DFT results

With HSE12s, we obtain for the (10$\bar{1}$0) facet of NaTl$_{2}$CrCl$_{6}$ (space group P$\bar{3}$m1) (6.0 Å thin film) a maximum local spin moment of 2.910 μ_B.
Calculations on the (110) facet of In$_{2}$V$_{2}$O$_{7}$ (space group C2/m) (15.4 Å thin film) with HSE06 (remark: doubtful: the cells may be in different spin or electronic states, so their differences needn't come from the stated change) yield a maximum local spin moment of 0.816 μ_B.
With PBEsol, we obtain for PdNiF$_{6}$ (space group R$\bar{3}$) a maximum local spin moment of 1.545 μ_B.
Experiment gives CuC4N6 (Pnnm) an ordered moment of 1.05 μB (powder, for Cu). With rev-vdW-DF2, we obtain for CuC$_{4}$N$_{6}$ (space group P4$_{2}$/mnm) a maximum local spin moment of 0.637 μ_B and a median energy of optical excitations of 5.688 eV.
With r2SCAN, we obtain for Te substituting for Ag in AgC2N3 (space group Pnma) (1 in 8) a maximum local spin moment of 0.246 μ_B.
With PBEsol, we obtain for a chromium atom occupying a germanium lattice site in Ga$_{2}$Ge$_{2}$O$_{7}$ (space group P2$_{1}$/c) (substitution level 1/8) (remark: doubtful: two programs disagree under PBEsol) a maximum local spin moment of 1.487 μ_B.
Calculations on CuMoO4-III (space group P-1) with LDA (remark: not the ground state) yield a maximum local spin moment of 0.000 μ_B.
With r2SCAN, we obtain for the (100) facet of orthorhombic perovskite NaCoF$_{3}$ (8.4 Å thin film) (remark: not the ground state) a maximum local spin moment of 2.696 μ_B.
Calculations on the (110) facet of Ti$_{2}$V$_{2}$GaS$_{8}$ (space group Imm2) (4.8 Å thin film) with HISS yield a maximum local spin moment of 2.114 μ_B.
Calculations on a neutral Mo vacancy (next to 3 S and 3 Se) in Mo2SSe2Te (space group P3m1) (24-atom cell) with r²SCAN+rVV10 yield a maximum local spin moment of 0.301 μ_B.
Calculations on Cd$_{4}$Al$_{15}$GeAs$_{16}$S$_{4}$ (space group R3m) with TM (remark: doubtful: the moment doesn't fit the electron count, so bands are partly filled on this k-mesh) yield a maximum local spin moment of 0.109 μ_B.
Experimentally, Ni2GeO4 (Fd-3m) has an ordered moment of 2.2 μB (cubic, for Ni, 4.2 K). With WC, we obtain for Ni$_{2}$GeO$_{4}$ (space group Fd$\bar{3}$m) a maximum local spin moment of 1.560 μ_B.
With vdW-DF, we obtain for Mn2Cr3GaS8 (space group R-3m) a maximum local spin moment of 4.222 μ_B.
With PBEsol, we obtain for K$_{3}$ReH$_{6}$ (space group Fm$\bar{3}$m) a maximum local spin moment of 1.619 μ_B.
With rVV10, we obtain for Mo substituting for Sn in α-SnO (space group P4/nmm) (1 in 16) (remark: doubtful: differences from other cells or methods may come from unequal k-meshes, smearings or other settings) a maximum local spin moment of 1.980 μ_B.
Calculations on KNa2NiO2 (space group I4/mmm) with r²SCAN-L yield a maximum local spin moment of 0.778 μ_B.
Calculations on MnHfAs$_{2}$O$_{8}$ (space group I$\bar{4}$m2) with r²SCAN+rVV10 (remark: not the ground state) yield a maximum local spin moment of 4.423 μ_B.
Calculations on a 2D form of NiC$_{4}$N$_{2}$H$_{8}$O$_{4}$ (space group C2/m) (1 ML) with PBEsol+U+SOC yield a maximum local spin moment of 1.777 μ_B and a max. abs. orbital moment on a single atom of 0.167 μ_B.
In the lab, NiTa2O6 (P42/mnm) shows an ordered moment of 1.93 μB (tri-rutile, for Ni, 2 K, neutron powder diffraction). Calculations on NiTa$_{2}$O$_{6}$ (space group P4$_{2}$/mnm) with r2SCAN yield a maximum local spin moment of 1.690 μ_B.
Calculations on the (11-20) surface of MnCu3Al6 (space group P3m1) (6.1 Å film) with PBEsol yield a maximum local spin moment of 2.999 μ_B.
With r2SCAN, we obtain for the (110) facet of SrCuMnSe$_{3}$ (space group Cmcm) (3.7 Å thin film) a maximum local spin moment of 4.088 μ_B.
Calculations on a 2D form of HfTi$_{2}$Te$_{6}$ with r2SCAN (remark: doubtful) yield a maximum local spin moment of 0.064 μ_B.
Calculations on the (010) facet of Pt$_{3}$Ni$_{2}$Al (space group Cmmm) (11.6 Å thin film) with HSE06 (remark: doubtful: the cells may be in different spin or electronic states, so their differences needn't come from the stated change) yield a maximum local spin moment of 1.387 μ_B.
With r2SCAN, we obtain for the (100) facet of Sr$_{2}$CuCrO$_{3}$S (space group P4/nmm) (3.9 Å thin film) a maximum local spin moment of 2.419 μ_B.
With PBEsol+SOC, we obtain for NaCeSe$_{2}$ (space group R$\bar{3}$m) (remark: doubtful: the moment doesn't fit the electron count, so bands are partly filled on this k-mesh) a maximum local spin moment of 0.884 μ_B and a max. abs. orbital moment on a single atom of 0.863 μ_B.
With HSE06, we obtain for HfZrMoO6 (space group P1) a maximum local spin moment of 1.730 μ_B.
With HSE06, we obtain for the (010) facet of Sr$_{2}$InReO$_{6}$ (space group P2$_{1}$/c) (11.5 Å thin film) a maximum local spin moment of 1.080 μ_B.
With WC, we obtain for an iron atom occupying a germanium lattice site (site 1 of 2) in YGe$_{2}$NbO$_{8}$ (space group I$\bar{4}$m2) (substitution level 1/6) a maximum local spin moment of 3.052 μ_B.
Experimentally, NdP (Fm-3m) has an ordered moment of 1.8 μB (cubic, for Nd, 4.2 K). Calculations on NdP (space group Fm-3m) with PBEsol+D3 yield a maximum local spin moment of 3.116 μ_B.
Calculations on CsInVCl$_{6}$ (space group P312) with LDA (remark: not the ground state) yield a maximum local spin moment of 2.393 μ_B.
Calculations on Ca$_{2}$MnSbO$_{6}$ (space group P2$_{1}$/m) with r²SCAN-L (remark: not the ground state) yield a maximum local spin moment of 3.623 μ_B.
With HSE06, we obtain for the (010) surface of LaMoO4 (space group C2/c) (17.2 Å film) a maximum local spin moment of 1.180 μ_B.